DFT results

With r2SCAN-L, we obtain for AlGa2InSb3As (Amm2, no. 38) a V/N of 29.0 Å3/atom.
With r²SCAN, we obtain for Al2InAs2P (Pm, no. 6) a V/N of 23.8 Å3/atom.
Calculations on AuAg2 (I4/mmm, no. 139) with OFR2 yield a V/N of 16.9 Å3/atom.
With LDA, we obtain for ordered In0.5Al0.5P (P-4m2, no. 115) ((100)-plane biaxial strain: -3%) a V/N of 21.5 Å3/atom.
With r²SCAN, we obtain for Ga2AlCd3Sb3Te3 (Cm, no. 8) a V/N of 31.9 Å3/atom.
With PBEsol+D3(BJ), we obtain for ordered AlP0.8As0.2 (Imm2, no. 44) (pressurized to 8 GPa) a V/N of 19.0 Å3/atom.
With rigid-ion Morse (force field), we obtain for ZnMg5O6 (P4/mmm, no. 123) a V/N of 9.4 Å3/atom.
Calculations on Zn2Cu2MgO5 (R3m, no. 160) with PBEsol yield a V/N of 11.5 Å3/atom.
With LDA, we obtain for YIn2ScN4 (C2/m, no. 12) a V/N of 12.4 Å3/atom.
With N12, we obtain for Al4P2AsSb (Amm2) (-1.5% biaxial strain in the (001) plane) a V/N of 22.0 Å3/atom.
With r²SCAN, we obtain for BeCsAs (P4/nmm, no. 129) a V/N of 26.0 Å3/atom.
With mBEEF, we obtain for ZnRh2Ru (P4/mmm, no. 123) a V/N of 13.4 Å3/atom.
Calculations on MgCaSi (P4/nmm, no. 129) with PET-OMAD-S (machine-learned potential) yield a V/N of 22.7 Å3/atom. As measured, MgCaSi (Pnma) has a volume of 22.68 Å³/atom (100 K, diffraction).
With vdW-DF-cx, we obtain for bcc Mo ((110)-plane biaxial strain: +1.6%) a V/N of 15.7 Å3/atom. Measurements on unstrained Mo (Im-3m) find a volume of 15.59 Å³/atom (diffraction).
With HSE06, we obtain for Co2NbSi2 (I4/mmm, no. 139) a V/N of 12.4 Å3/atom.
With HSE06, we obtain for PbGeAs2 (I-42d, no. 122) a V/N of 26.4 Å3/atom.
With PBEsol, we obtain for NaScTe2 (P-3m1, no. 164) a V/N of 28.2 Å3/atom.
Calculations on HfNb3Sn2 (Amm2) with SCAN+rVV10 yield a V/N of 19.4 Å3/atom.
With HSE06, we obtain for AlGa4AsSb4 (R3m, no. 160) a V/N of 27.8 Å3/atom.
With PBEsol, we obtain for ordered Mg0.5Zn0.5S (P3m1, no. 156) (pressurized to 8 GPa) a V/N of 18.9 Å3/atom.
With PBEsol, we obtain for Al2In2AsSb3 (Pmm2, no. 25) a V/N of 30.0 Å3/atom.
With PBEsol, we obtain for Nb2CN (Pmmn, no. 59) a V/N of 10.8 Å3/atom.
Calculations on Ni3Ta (Pm-3n, no. 223) with r2SCAN+rVV10 yield a V/N of 12.1 Å3/atom. When Ni3Ta (Pmmn) is measured, the volume is 12.34 Å³/atom (diffraction).
Calculations on ordered ScTe0.5Se1.5 (P1, no. 1) with PBEsol yield a V/N of 24.7 Å3/atom.
With PBEsol, we obtain for In2Al2As3Sb (R3m) a V/N of 26.9 Å3/atom.
With LDA, we obtain for SrSnSe2 (Cm) a V/N of 27.7 Å3/atom.
Calculations on Hf2TaAlC4 (Pmmm) with r²SCAN yield a V/N of 11.6 Å3/atom.
Calculations on In2CuPSe2 (I-4m2, no. 119) (pressurized to 4 GPa) with PBEsol yield a V/N of 23.2 Å3/atom.
Calculations on In6Au2PtPd3 (Immm, no. 71) with r²SCAN yield a V/N of 18.3 Å3/atom.
With HSE06, we obtain for Cd2ZnS3 (P-3m1, no. 164) a V/N of 18.9 Å3/atom.
Calculations on TiSiC2 (P-4m2) (at 3 GPa) with PBEsol yield a V/N of 11.4 Å3/atom.
Calculations on PtIrLa (Imma, no. 74) with HSEsol yield a V/N of 18.7 Å3/atom.